Computed values

Sn3N4 (I-43d) by DFT (LDA) => calculated min. direct gap 0.198 eV; vs experiment: Sn3N4 (Fd-3m): band gap 1.6 eV (powder, soft X-ray absorption and emission spectroscopy)
GaS (R-3m) by PBE+D4 => calculated min. direct gap 1.359 eV; vs experiment: GaS (3-layer polytype, R-3m): band gap 2.55 eV (film, room-temperature photoluminescence)
Zn₂SSe (P3m1), (0001) plane strained biaxially by +2.25%, remaining dimensions unchanged by HSE06@PBE => calculated min. direct gap 2.423 eV
SnSi₄C₅ (P3m1), (0001)-plane biaxial strain: +1.5% by HSE06@PBE => calculated min. direct gap 3.464 eV
In2GaYN4 (Pm), -2% uniaxial strain along [001] by GW (G₀W₀@PBE) => calculated min. direct gap 1.343 eV
GeSiO₄ (Cmmm), cell parameters taken from SnSiO₄ by GW (G₀W₀@PBE) => calculated min. direct gap 2.906 eV
CsKMgSe₂ (P4̄m2) by PBE0@PBE => calculated min. direct gap 3.473 eV
14H-SiC (P3m1), (101̄0)-plane biaxial strain: +1.5% by HSE06@PBE => calculated min. direct gap 3.934 eV; vs experiment: unstrained SiC (cubic, F-43m): smallest direct gap 6.0 eV (300 K)